DFT results

According to DFT-r2SCAN, the K5Cl3Br2 (100) surface (C2/m) (13.3 Å thin film) has an ionization potential of 6.6 eV.
According to PBE0@PBE, a sheet of HfZrS4 (C2/m) (2 layers) has an ionization potential of 7.2 eV.
According to SCAN, a nanosheet of SnPtS4 has an ionization potential of 6.4 eV.
At the DFT (LDA) level, a sheet of LiOH (P4/nmm) (5 layers) shows an ionization potential of 5.1 eV.
According to DFT-PBE, a nanosheet of In3AlGa2Se6 (remark: doubtful) has an ionization potential of 5.7 eV.
At the DFT-r2SCAN level, the (100) surface of β-Ga2O3 (C2/m) (18.2 Å film) shows an ionization potential of 7.4 eV.
According to DFT-PBEsol, the Ga3PAsSb (11-20) surface (P3m1) (6.1 Å thin film) has an ionization potential of 5.0 eV.
According to optB88-vdW, a nanosheet of SnP2S6 (R3) (2-layer slab) has an ionization potential of 6.2 eV.
According to DFT-PBE, a nanosheet of GeSb2Se2Te2 (R3m) (1L) (remark: doubtful) has an ionization potential of 4.4 eV.
According to HSE03, the HfZrO4 (001) surface (P21/c) (5.4 Å thin film) has an ionization potential of 7.6 eV.
According to DFT (LDA), the NaLi2H3 (10-10) surface (P-3m1) (10.5 Å thin film) has an ionization potential of 3.5 eV.
At the DFT-PBE level, the thortveitite-type Sc2Si2O7 (110) surface (5.1 Å thin film) shows an ionization potential of 6.9 eV.
According to PBE0@PBE, the Ge2N2O (010) surface (Cmc21) (5.8 Å thin film) has an ionization potential of 7.6 eV.
According to DFT-PBE, the Al2AsSb (11-20) surface (P3m1) (4.2 Å thin film) has an ionization potential of 5.4 eV.
At the DFT-r2SCAN level, the MgZnO2 (110) surface (P4/mmm) (12.6 Å thin film) shows an ionization potential of 4.5 eV.
As measured, the (110) surface of InSb (F-43m) has an ionisation energy of 4.77 eV (single crystal, (110) face, photoelectric threshold). At the DFT-HSE06 level, the InSb (110) surface (9.2 Å thin film) shows an ionization potential of 4.9 eV.
At the DFT-PBEsol level, the Sc3InN4 (11-20) surface (R-3m) (6.4 Å thin film) shows an ionization potential of 4.0 eV.
At the DFT (LDA) level, a (110)-oriented slab of ZnO (roughly 9 Å in thickness, outermost Zn sites occupied by Mg) shows an ionization potential of 4.5 eV.
According to PBE+D3(BJ), a nanosheet of LiO4I (I41/a) (3-layer slab) has an ionization potential of 8.7 eV.
According to DFT-PBEsol, the α-Li3N (10-10) surface (12.5 Å thin film) has an ionization potential of 2.8 eV.
At the rev-vdW-DF2 level, a nanosheet of AlSe (C2/m) (4-layer slab) shows an ionization potential of 5.1 eV.
According to DFT-PBEsol, the (11-20) surface of hexagonal La2O2S (P-3m1) (8.0 Å film) has an ionization potential of 4.2 eV.
According to DFT (LDA), the (11-20) surface of SnGeSTe (R3m) (4.2 Å film) has an ionization potential of 5.0 eV.
According to DFT-PBE, the antifluorite Na2S (110) surface (Fm-3m) (13.9 Å thin film) has an ionization potential of 4.6 eV.
At the DFT-PBEsol level, the SiGe2N4 (010) surface (P21/m) (7.6 Å thin film) shows an ionization potential of 5.9 eV.
At the PBE+D3(BJ) level, the InGaN2 (11-20) surface (P3m1) (5.0 Å thin film) shows an ionization potential of 5.3 eV.
According to HSE06@PBE, the MgTa2O6 (001) surface (P42/mnm) (13.8 Å thin film) has an ionization potential of 8.8 eV.
According to DFT-r2SCAN, the Y2O3 (010) surface (Pccn) (18.2 Å thin film) has an ionization potential of 3.9 eV.
According to RPBE, the InGa4Sb5 (11-20) surface (R3m) (8.8 Å thin film) has an ionization potential of 4.3 eV.
According to DFT-PBE, the CdZn3O4 (010) surface (Cm) (5.0 Å thin film) has an ionization potential of 5.9 eV.
At the DFT-PBE level, the GeSi3 (001) surface (Cmcm) (hydrogen-terminated film, 5.9 Å thick) shows an ionization potential of 4.8 eV.
Experiment gives the (111) surface of Cu2O (Pn-3m) an ionisation energy of 5.78 eV ((111) face, 90 K, 6 eV laser photoemission). At the HSEsol level, the Cu2O (111) surface (Pn-3m) (4.9 Å thin film) shows an ionization potential of 6.1 eV.